When NiCuSn₈ [C222, #21] is calculated with DFT-r2SCAN, the ρ_calc is 7.622 g/cc, the average nearest-neighbor distance is 2.718 angstrom, the cell length a is 6.308 angstrom, the unit cell dimension b is 11.70 angstrom, the cell parameter along the c axis is 6.328 angstrom and the average of the 8 shortest interatomic distances from the Cu site is 2.780 angstrom.
When MoW₃Te₈ [Cm, #8] is calculated with r2SCAN+D3(BJ), the ρ_calc is 8.867 g/cc, the average nearest-neighbor distance is 2.739 angstrom, the cell length a is 12.56 angstrom, the unit cell dimension b is 6.998 angstrom, the cell parameter along the c axis is 15.53 angstrom and the lattice parameter β (conventional cell) is 113.8 deg.
When UBi2 [P4/nmm] is calculated with DFT-PBEsol (remark: not the ground state), the ρ_calc is 12.74 g/cc, the average nearest-neighbor distance is 3.159 angstrom, the cell length a is 4.411 angstrom, the cell parameter along the c axis is 8.791 angstrom and the average first-shell bond length around the Bi site is 3.208 angstrom. Experimentally, UBi2 (P4/nmm) has a density of 12.38 g/cm³ (tetragonal) and a = 4.445, c = 8.908 Å (X-ray powder diffraction).
When NaBiS₂ [I4₁/amd, #141] is calculated with DFT-PBEsol, the ρ_calc is 5.360 g/cc, the average nearest-neighbor distance is 2.799 angstrom, the cell length a is 5.621 angstrom, the cell parameter along the c axis is 11.61 angstrom and the minimum nearest-neighbour distance for Bi is 2.795 angstrom.
When B₂Al₄N₅As [P3m1, #156] is calculated with DFT-r2SCAN, the ρ_calc is 3.522 g/cc, the average nearest-neighbor distance is 1.783 angstrom, the cell length a is 2.892 angstrom, the cell parameter along the c axis is 17.86 angstrom and the average first-shell bond length around the B site is 1.714 angstrom.
We ran r2SCAN+rVV10 on Zr₄SnSe₆Te₄ [P3m1, #156] and found that its ρ_calc is 5.773 g/cc, its average nearest-neighbor distance is 2.758 angstrom, its cell length a is 3.886 angstrom, its cell parameter along the c axis is 32.29 angstrom and its average of the 6 shortest interatomic distances from the Zr site is 2.779 angstrom.
When CdSnSTe [Pm, #6] is calculated with DFT-PBEsol, the ρ_calc is 6.301 g/cc and the average nearest-neighbor distance is 2.707 angstrom.
When InGa₃Sb₃As [R3m, #160] is calculated with DFT-r2SCAN, the ρ_calc is 5.504 g/cc, the average nearest-neighbor distance is 2.606 angstrom, the cell length a is 4.339 angstrom, the cell parameter along the c axis is 42.43 angstrom and the average of the 4 shortest interatomic distances from the Sb site is 2.672 angstrom.
We ran r2SCAN+rVV10 on Sn2ZrSe5Te [P3m1] and found that its ρ_calc is 5.775 g/cc, its average nearest-neighbor distance is 2.739 angstrom, its cell length a is 3.853 angstrom, its cell parameter along the c axis is 19.03 angstrom and its average of the 6 shortest interatomic distances from the Sn site is 2.770 angstrom.
When NbAgSi₂ [P4/nmm, #129] is calculated with DFT-r2SCAN, the ρ_calc is 6.850 g/cc, the average nearest-neighbor distance is 2.636 angstrom, the cell length a is 3.669 angstrom, the cell parameter along the c axis is 9.255 angstrom and the average of the 8 shortest interatomic distances from the Nb site is 2.687 angstrom.
When Pt₇Pb [Fm3̄m, #225] (+2% biaxial strain in the (110) plane) is calculated with DFT-r2SCAN, the ρ_calc is 19.75 g/cc, the average nearest-neighbor distance is 2.780 angstrom, the minimum first-shell distance around Pt is 2.780 angstrom, the longest Pt bond length in the first coordination shell is 2.899 angstrom and the out-of-plane strain normal to (110) is -2.187 %.
When Si₃N [Cmmm, #65] (at 4.5 GPa) is calculated with r2SCAN+rVV10, the ρ_calc is 1.809 g/cc, the average nearest-neighbor distance is 1.915 angstrom, the minimum first-shell distance around N is 1.122 angstrom, the longest N bond length in the first coordination shell is 1.122 angstrom and the (V − V_0)/V_0 is -31.31 %.
When Cu₂SnSiP₄ [Fmm2, #42] is calculated with DFT-r2SCAN, the ρ_calc is 4.286 g/cc and the average nearest-neighbor distance is 2.294 angstrom.
We ran DFT-r2SCAN on BaV₅O₈ [P4/m, #83] and found that its ρ_calc is 5.776 g/cc, its average nearest-neighbor distance is 1.964 angstrom, its cell length a is 6.243 angstrom, its cell parameter along the c axis is 3.836 angstrom and its average first-shell bond length around the V site is 1.952 angstrom.
We ran r2SCAN+D3(BJ) on CaNS₃ [R3̄, #148] and found that its ρ_calc is 2.582 g/cc, its average nearest-neighbor distance is 1.918 angstrom, its cell length a is 6.019 angstrom, its cell parameter along the c axis is 18.48 angstrom and its average of the 4 shortest interatomic distances from the N site is 1.935 angstrom.
We ran DFT-PBEsol on DyAuPd₄ [F4̄3m, #216] and found that its ρ_calc is 12.85 g/cc, its average nearest-neighbor distance is 2.763 angstrom, its cell length a is 7.403 angstrom and its average of the 16 shortest interatomic distances from the Dy site is 3.104 angstrom.
When Ni₃Li [I4/mmm, #139] is calculated with DFT-PBEsol, the ρ_calc is 7.321 g/cc, the average nearest-neighbor distance is 2.434 angstrom, the cell length a is 3.474 angstrom, the cell parameter along the c axis is 13.76 angstrom and the average of the 12 shortest interatomic distances from the Li site is 2.449 angstrom.
When Zn₃STe₂ [Imm2, #44] is calculated with DFT-PBEsol, the ρ_calc is 5.404 g/cc, the average nearest-neighbor distance is 2.428 angstrom, the cell length a is 4.132 angstrom, the unit cell dimension b is 12.39 angstrom, the cell parameter along the c axis is 5.802 angstrom and the average of the 4 shortest interatomic distances from the Zn site is 2.530 angstrom.
When Ba₂Ru₂O₇ [Fd3̄m, #227] is calculated with DFT-r2SCAN, the ρ_calc is 6.430 g/cc, the average nearest-neighbor distance is 2.077 angstrom, the cell length a is 10.68 angstrom and the average of the 2 shortest interatomic distances from the Ba site is 2.311 angstrom.
We ran DFT-PBEsol on Ru₃Cu₂Co₇ [P3m1, #156] and found that its ρ_calc is 10.19 g/cc, its average nearest-neighbor distance is 2.469 angstrom, its cell length a is 2.562 angstrom, its cell parameter along the c axis is 24.15 angstrom and its average of the 12 shortest interatomic distances from the Cu site is 2.539 angstrom.
When TaMo6 [Fmmm] is calculated with DFT-r2SCAN, the ρ_calc is 11.27 g/cc, the average nearest-neighbor distance is 2.720 angstrom, the cell length a is 3.168 angstrom, the unit cell dimension b is 4.496 angstrom, the cell parameter along the c axis is 31.30 angstrom and the minimum nearest-neighbour distance for Mo is 2.712 angstrom.
When PtIn₇ [Fm3̄m, #225] is calculated with DFT-r2SCAN, the ρ_calc is 8.898 g/cc, the average nearest-neighbor distance is 3.206 angstrom, the cell length a is 9.068 angstrom and the average of the 12 shortest interatomic distances from the In site is 3.206 angstrom.
When CdSn2ZnO4 [Cmmm] is calculated with DFT-r2SCAN, the ρ_calc is 6.860 g/cc, the average nearest-neighbor distance is 2.185 angstrom, the cell length a is 7.047 angstrom, the unit cell dimension b is 9.575 angstrom, the cell parameter along the c axis is 3.438 angstrom and the average of the 6 shortest interatomic distances from the Sn site is 2.474 angstrom.
When Cu₉NTe₃ [Pm3̄m, #221] is calculated with DFT-PBEsol, the ρ_calc is 8.067 g/cc, the average nearest-neighbor distance is 2.332 angstrom, the cell length a is 5.842 angstrom and the average first-shell bond length around the Cu site is 2.637 angstrom.
When In₂AlP₃ [Cm, #8] is calculated with DFT-PBEsol, the ρ_calc is 4.098 g/cc, the average nearest-neighbor distance is 2.451 angstrom, the cell length a is 15.03 angstrom, the unit cell dimension b is 4.051 angstrom, the cell parameter along the c axis is 9.670 angstrom and the lattice parameter β (conventional cell) is 105.7 deg.
We ran DFT-HSE06 on Rb₂TlPO₄ [Imm2, #44] and found that its ρ_calc is 5.022 g/cc, its average nearest-neighbor distance is 1.977 angstrom, its cell length a is 5.859 angstrom, its unit cell dimension b is 8.454 angstrom, its cell parameter along the c axis is 6.279 angstrom and its average of the 7 shortest interatomic distances from the Rb site is 3.012 angstrom.
When NaZn₄As₃ [P4/mmm, #123] is calculated with DFT-HSE06, the ρ_calc is 5.005 g/cc, the average nearest-neighbor distance is 2.642 angstrom, the cell length a is 4.119 angstrom, the cell parameter along the c axis is 9.958 angstrom and the average of the 20 shortest interatomic distances from the Na site is 3.776 angstrom.
When Zr3O5 [C2/c] is calculated with DFT-r2SCAN, the ρ_calc is 5.559 g/cc, the average nearest-neighbor distance is 2.092 angstrom, the cell length a is 11.01 angstrom, the unit cell dimension b is 5.377 angstrom, the cell parameter along the c axis is 7.795 angstrom and the lattice parameter β (conventional cell) is 113.6 deg.
We ran DFT-r2SCAN on Ti₂Nb₂B₃ [R3̄m, #166] and found that its ρ_calc is 5.702 g/cc, its average nearest-neighbor distance is 2.240 angstrom, its cell length a is 3.249 angstrom and its average of the 6 shortest interatomic distances from the B site is 2.262 angstrom.
We ran DFT-r2SCAN on SrRu₂Se₆ [P3̄1m, #162] and found that its ρ_calc is 6.169 g/cc, its average nearest-neighbor distance is 2.560 angstrom, its cell length a is 6.913 angstrom, its cell parameter along the c axis is 4.966 angstrom and its average of the 2 shortest interatomic distances from the Se site is 2.508 angstrom.
When RuAl₃ [P6₃/mmc, #194] is calculated with DFT-r2SCAN, the ρ_calc is 4.963 g/cc, the average nearest-neighbor distance is 2.521 angstrom, the cell length a is 4.206 angstrom, the cell parameter along the c axis is 7.950 angstrom and the average of the 11 shortest interatomic distances from the Ru site is 2.656 angstrom.
When AgGaSO [Pc, #7] (P1 order with 50% unlike pairs) is calculated with DFT-r2SCAN, the ρ_calc is 5.449 g/cc, the average nearest-neighbor distance is 2.083 angstrom, the cell length a is 6.092 angstrom, the unit cell dimension b is 7.669 angstrom, the cell parameter along the c axis is 5.955 angstrom and the lattice parameter β (conventional cell) is 98.64 deg.